First-principles data

TM gives Al3GaIn2P6 in C2 a theoretical widest gap in the density of states around EF of 1.553 eV and a theoretical HOMO-LUMO gap of 1.553 eV.

HSE06 hybrid DFT gives a P(Se) center (next to 1 Ga and 3 Zn) in AgGaSe4Zn2 in Pm (on 1 of 16 sublattice sites) a theoretical widest gap in the density of states around EF of 0.746 eV and a theoretical HOMO-LUMO gap of 0.000 eV.

HSE06+D3(BJ) predicts that a Ge(Sn) center (site 2 of 2) in PtS3Se3Sn2 in P3m1 (on 1 of 8 sublattice sites) has a theoretical widest gap in the density of states around EF of 0.540 eV and a theoretical HOMO-LUMO gap of 0.540 eV.

rev-vdW-DF2 predicts that Be substituting for N in CN in Pnnm (1 in 16) (remark: doubtful: the moment doesn't fit the electron count, so bands are partly filled on this k-mesh) has a theoretical widest gap in the density of states around EF of 2.520 eV and a theoretical HOMO-LUMO gap of 0.000 eV.

When undoped AgInSe2 (I-42d) is measured, the band gap is 1.2 eV (powder, optical band gap). GW (G₀W₀@r²SCAN) predicts that Na substituting for Ag in chalcopyrite AgInSe2 in I-42d (1 in 8) has a theoretical widest gap in the density of states around EF of 0.647 eV and a theoretical HOMO-LUMO gap of 0.647 eV.

HSE06 hybrid DFT predicts that Si substituting for Ga (next to 3 As and 1 P) in Ga3Al3PAs5 in Pmm2 (1 in 6) has a theoretical widest gap in the density of states around EF of 1.742 eV and a theoretical HOMO-LUMO gap of 0.000 eV.

HSE06 hybrid DFT gives a Cd(Zn)^{0} center in ordered Mg0.25Cd0.5Zn0.25O in P2/m (32 atoms per supercell) a theoretical widest gap in the density of states around EF of 1.820 eV and a theoretical HOMO-LUMO gap of 1.820 eV.

DFT (PBEsol) predicts that Br6InSnV in P312 has a theoretical widest gap in the density of states around EF of 0.891 eV and a theoretical HOMO-LUMO gap of 0.000 eV.

HSE06 hybrid DFT gives Bi3GaO6 in P21/c a theoretical widest gap in the density of states around EF of 3.174 eV and a theoretical HOMO-LUMO gap of 3.174 eV.

In the lab, undoped SnI2O6F2 (P21) shows a band gap of 4.08 eV. RS-DDH predicts that a neutral I vacancy (site 2 of 2) in SnI2O6F2 in P21 (44-atom cell) (remark: doubtful) has a theoretical widest gap in the density of states around EF of 4.299 eV.

r²SCANh predicts that an In(Al)^{0} center in ordered In0.5Al0.5As0.5Sb0.5 in P3m1 (36 atoms per supercell) has a theoretical widest gap in the density of states around EF of 0.773 eV and a theoretical HOMO-LUMO gap of 0.773 eV.

As measured, undoped CuHfKS3 (Cmcm) has a band gap of 1.7 eV (powder, diffuse reflectance). r²SCAN+D3(BJ)-ATM gives a Nb(Hf) center in CuHfKS3 in Cmcm (on 1 of 6 sublattice sites) a theoretical widest gap in the density of states around EF of 0.471 eV and a theoretical HOMO-LUMO gap of 0.471 eV.

PBE0-1/3+SOC gives AgLaSeTe in R-3m a theoretical widest gap in the density of states around EF of 3.166 eV and a theoretical HOMO-LUMO gap of 3.166 eV.

Experiment gives CsAgPSe3 (P21/c) a band gap of 2.55 eV (powder, 295 K, diffuse reflectance). HSE06 hybrid DFT predicts that CsAgPSe3 in P21/c has a theoretical widest gap in the density of states around EF of 2.481 eV and a theoretical HOMO-LUMO gap of 2.481 eV.

Experiment gives La2MoO6 (I41/acd) an optical gap of 3.65 eV (at an unstated temperature, by reflection spectroscopy, on a powder). HSE06 hybrid DFT gives a Co(Mo) center in La2MoO6 in I41/acd (on 1 of 4 sublattice sites) a theoretical widest gap in the density of states around EF of 1.413 eV, a theoretical HOMO-LUMO gap of 1.329 eV, a net spin magnetic moment per cell of 1 Bohr magnetons and a maximum site-projected spin moment of 0.659 Bohr magnetons.

r²SCAN0+SOC predicts that a S(O) center (site 3 of 3) in La2O6PtZn in P21/c (on 1 of 24 sublattice sites) has a theoretical widest gap in the density of states around EF of 4.124 eV and a theoretical HOMO-LUMO gap of 4.124 eV.

DD-r²SCANH gives Al2As4Sr3 in C2/c a theoretical widest gap in the density of states around EF of 2.092 eV and a theoretical HOMO-LUMO gap of 2.092 eV.

r²SCANh gives an Ag(Cd) center in CdGe2O7Sn in Imma (on 1 of 4 sublattice sites) (remark: doubtful: the cell's symmetry or starting geometry may have kept it from a lower structure) a theoretical widest gap in the density of states around EF of 1.453 eV and a theoretical HOMO-LUMO gap of 1.453 eV.

In the lab, Ag2BiO3 (Pnn2) shows an optical gap of 1.25 eV (roughly, at an unstated temperature, by spectroscopic ellipsometry, on a polycrystal). optB88-vdW predicts that a Br(O) center (site 1 of 3) in Ag2BiO3 in Pnn2 (on 1 of 12 sublattice sites) has a theoretical widest gap in the density of states around EF of 0.927 eV and a theoretical HOMO-LUMO gap of 0.072 eV.

GW (G₀W₀@r²SCAN) gives a Hg(Zn)^{0} center in ordered Hg0.5Zn0.5S in R3m (28 atoms per supercell) a theoretical widest gap in the density of states around EF of 0.846 eV and a theoretical HOMO-LUMO gap of 0.846 eV.

DFT-LDA gives Al2Ga3N4P in Cm a theoretical widest gap in the density of states around EF of 0.377 eV and a theoretical HOMO-LUMO gap of 0.377 eV.

HSE06 hybrid DFT gives a V(Al)^{0} center (site 1 of 2) in Al3As5B2 in I-4m2 (50 atoms per supercell) (remark: doubtful: the moment doesn't fit the electron count, so bands are partly filled on this k-mesh) a theoretical widest gap in the density of states around EF of 0.451 eV, a theoretical HOMO-LUMO gap of 0.000 eV, a net spin magnetic moment per cell of 0.503 Bohr magnetons and a maximum site-projected spin moment of 0.090 Bohr magnetons.

HSE06 hybrid DFT gives an As(N) center (next to 2 Al and 2 Ga) in Al2Ga3N2P3 in Cm (on 1 of 6 sublattice sites) a theoretical widest gap in the density of states around EF of 1.300 eV and a theoretical HOMO-LUMO gap of 1.300 eV.

HSE06 hybrid DFT predicts that a V(O)^{0} center (site 5 of 5) in gamma-lead tetragermanate (28 atoms per supercell) has a theoretical widest gap in the density of states around EF of 3.707 eV and a theoretical HOMO-LUMO gap of 3.707 eV.

r2SCAN meta-GGA gives a Ga(Ge) center in β-GeO8P2Sr (on 1 of 4 sublattice sites) a theoretical widest gap in the density of states around EF of 5.231 eV and a theoretical HOMO-LUMO gap of 0.000 eV.

SOGGA predicts that F4NbOTl in C2 has a theoretical widest gap in the density of states around EF of 3.874 eV and a theoretical HOMO-LUMO gap of 3.874 eV.

DD-r²SCANH predicts that CuIn4AlSe8 in P-42m has a theoretical widest gap in the density of states around EF of 1.465 eV and a theoretical HOMO-LUMO gap of 1.465 eV.

r²SCAN+D3(BJ)-ATM predicts that a Ge(In) center (next to 4 As) in As4Ga4In3P3 in R3m (on 1 of 9 sublattice sites) has a theoretical widest gap in the density of states around EF of 0.558 eV and a theoretical HOMO-LUMO gap of 0.000 eV.

As measured, undoped Al2SiO5 (kyanite, P-1) has a band gap of 9.4 eV (300 K, normal-incidence specular reflectance). HSE06 hybrid DFT predicts that Bi on the Al site (site 4 of 4) in kyanite (Al2SiO5) (1 in 8) has a theoretical widest gap in the density of states around EF of 5.218 eV and a theoretical HOMO-LUMO gap of 5.218 eV.

DFT-LDA predicts that a Sb(As) center in As2GeTe4 in R-3m (on 1 of 8 sublattice sites) has a theoretical widest gap in the density of states around EF of 0.270 eV and a theoretical HOMO-LUMO gap of 0.270 eV.

When Ag2SnSe3 (phase not stated) is measured, the band gap is 0.84 eV (77 K, photoelectric measurements). HSE06 hybrid DFT gives Ag2SnSe3 in Cm a theoretical widest gap in the density of states around EF of 0.775 eV and a theoretical HOMO-LUMO gap of 0.775 eV.

HSE06 hybrid DFT predicts that Al2Ga6N5P3 in Pm has a theoretical widest gap in the density of states around EF of 0.975 eV and a theoretical HOMO-LUMO gap of 0.975 eV.